Calculated properties

PBEsol0 run on Li3PS4 in I-42m, (100) surface, 8.3 Å film finished: conduction band minimum below the vacuum level = 3.05 eV
DFT-PBE run on In3GaSb4 in Cm finished: unit-cell parameter a = 15.32 Å, unit-cell edge length b = 4.629 Å, unit cell dimension c = 7.990 Å, crystallographic density Dx = 5.367 g/cc, ⟨dNN⟩ = 2.785 Å, β (conventional cell) = 100.1 °
DFT (LDA) run on InScO3 in C2/m, (100) surface, 5.7 Å film (remark: doubtful: it includes the strain energy of another functional's geometry) finished: specific surface energy = 1.21 J/m2
PBE+D3(BJ) run on 3R-MoSe2 in R3m, sheet, 1 layer finished: conduction band minimum below the vacuum level = 3.74 eV
DFT-PBEsol run on MgZnSe2 in R-3m, no. 166, neutral magnesium vacancy, 28-atom supercell finished: calculated width of the largest electronic gap close to EF = 0.710 eV, calculated E_LUMO − E_HOMO = 0.000 eV
optB86b-vdW run on CoCu(11-20) slab in P-6m2, no. 187, slab thickness = 8.6 Å (remark: doubtful) finished: near-EF spin polarization = -67.19 %
rev-vdW-DF2 run on Nb6InPb in Pm-3, no. 200 finished: volume per atom = 19.2 A^3/atom
HSE06@PBE run on HfSiC2 in R3m, (11-20) surface, 8.2 Å film finished: conduction band minimum below the vacuum level = 2.73 eV
SevenNet-0+D3(BJ) (machine-learned potential) run on Se (selenium) in P3121, no. 152, arsenic at a substitutional site, sublattice concentration 1/27 finished: substitution energy = 0.23 eV
DFT-PBEsol run on ScInN2 in R-3m, (11-20) surface, 8.1 Å film (remark: doubtful: the gap is so narrow that the bands may be crossed or inverted) finished: calculated band gap Eg = 0.03 eV
PBE+D3(BJ) run on LaYO2I2 in Imma, no. 74 finished: εs = 13.8
PW91 run on beta-silicon nitride(0001) slab in P63/m, no. 176, slab thickness = 5.9 Å finished: conduction band minimum below the vacuum level = 3.94 eV; vs experiment: Si3N4 (amorphous): electron affinity 2.1 eV
DFT-PBEsol run on WMoTe4, arsenic dopant on a tellurium site (site 4 of 4) in a sheet, 12.5% As-doped finished: work function φ = 4.35 eV
DFT (LDA) run on 1T-germanium diiodide, 2D sheet, 4L finished: harmonic average of the effective mass of holes over crystal directions = 2.564 m₀
PW91 run on Co in Fm-3m finished: DOS within ~0.4 eV of EF = 1.223 states/eV per atom, near-EF spin polarization = -54.79 %, largest single-site spin moment (m_max) = 1.558 Bohr magnetons; vs experiment: Co (cubic close-packed (fcc), nanocrystalline, Fm-3m): ordered moment 1.8 μB (film, 21.6 nm, for Co, 300 K, SQUID magnetometry)
r2SCAN+D3(BJ) run on CdSn5O6 in Pmm2, sheet, 1 layer finished: E_f = -1.20 eV atom⁻¹
MACE-MPA-0 (machine-learned potential) run on ZrGeO4 in C2/m finished: volume per atom = 13.5 A^3/atom; vs experiment: ZrGeO4 (I41/a): volume 10.41 Å³/atom (diffraction)
DFT-PBE run on Ti3CoPd2Ge3(010) slab in Amm2, no. 38, slab thickness = 22.9 Å finished: ⟨dNN⟩ = 2.504 Å, slab thickness d between the centres of the outermost atoms = 21.36 Å, minimum atomic pair distance r_min = 2.356 Å
rev-vdW-DF2 run on SnGeSi3 in R3m, no. 160 finished: DOS within ~0.4 eV of EF = 0.054 states/eV per atom
MS2 run on HgZnSSe in R3m, no. 160, neutral mercury vacancy, 28-atom supercell finished: calculated width of the largest electronic gap close to EF = 0.448 eV, calculated E_LUMO − E_HOMO = 0.000 eV
PBE+D3(BJ) run on Ta2TeSe2S in P3m1, no. 156 finished: DOS within ~0.4 eV of EF = 0.527 states/eV per atom, ΔH_mix relative to Ta2Se3S (P3m1) and Ta2Te3S (P3m1) = 9.182 meV atom⁻¹
PBE0@PBE run on WMoSeTe3 in Pm, sheet, 3 layers finished: calculated smallest direct gap = 1.808 eV
DFT-PBEsol run on CsRbB2C14 in Cm, no. 8, neutral boron vacancy, 36-site supercell, all Δμ = 0 relative to the elemental phases finished: formation energy = 6.82 eV
vdW-DF-cx run on C40 tantalum digermanide finished: DOS within ~0.2 eV of EF = 0.373 states/eV per atom